PET-OMAD-S (machine-learned potential) run on LuGaB2O6 in R-3 finished: cell volume per atom = 10 Å3/atom
HSE06 run on TiSi2-type TiGe2, -1.5% uniaxial strain along [001] finished: cell volume per atom = 16 Å3/atom; vs experiment: unstrained TiGe2 (Fddd): volume = 15.97 Å³/atom (diffraction)
PBEsol run on trigonal Li2ZrF6 finished: cell volume per atom = 11 Å3/atom; vs experiment: volume = 11.12 Å³/atom (diffraction)
PET-OMAD-S (machine-learned potential) run on RbIn4I5 (rubidium indium iodide) in I4/m, +1.5% biaxial strain in the (001) plane finished: cell volume per atom = 42 Å3/atom